DFT results

- CsNa2BO3 (space group Pmmn, No. 59): SevenNet-l3i5+D3(BJ) (machine-learned potential) volume 14.4 Å³ per atom [experimental value: volume 14.52 Å³/atom (diffraction)]
- Sb2STe2 (space group R3m, No. 160): SevenNet-0+D3(BJ) (machine-learned potential) volume 28.9 Å³ per atom
- Ta5VN6 (space group P-6, No. 174): BLYP volume 11.6 Å³ per atom
- In3PbAl8 (space group P-3m1, No. 164): DFT (LDA) volume 19.6 Å³ per atom
- HfPtS2Te2 (space group Pm, No. 6): rev-vdW-DF2 volume 24.6 Å³ per atom
- Li4Zn4SbP3 (space group P-43m, No. 215): PET-MAD-S 1.6 (machine-learned potential) volume 16.8 Å³ per atom
- BaSrF2Cl2 (space group Imma, No. 74): DFT-PBE volume 22.3 Å³ per atom
- Zn3STe2 (space group P3m1, No. 156): MACE-MPA-0 (machine-learned potential) volume 26.6 Å³ per atom
- Pb2SSe (space group R-3m, No. 166): PET-OMat-S (machine-learned potential) volume 28.5 Å³ per atom
- Al2PSb (space group Cm, No. 8): DFT-PBE volume 25.2 Å³ per atom
- CdMnSe2 (space group R3m, No. 160): MACE-MPA-0+D3(BJ) (machine-learned potential) volume 26.9 Å³ per atom
- Mg2GeSnN4 (space group Pc): DFT-PBEsol volume 12.8 Å³ per atom
- SiSb2O7 (space group P63/m, No. 176): DFT-PBE volume 15.2 Å³ per atom
- yttrium chloride (YCl3) (space group C2/m, No. 12): vdW-DF-cx volume 30.2 Å³ per atom [experimental value: volume 31.05 Å³/atom (diffraction)]
- RbCuTiN2 (space group P-4m2, No. 115): DFT-PBEsol volume 16.3 Å³ per atom
- GaBAl4N6 (space group Cm, No. 8): MACE-MPA-0 (machine-learned potential) volume 10.0 Å³ per atom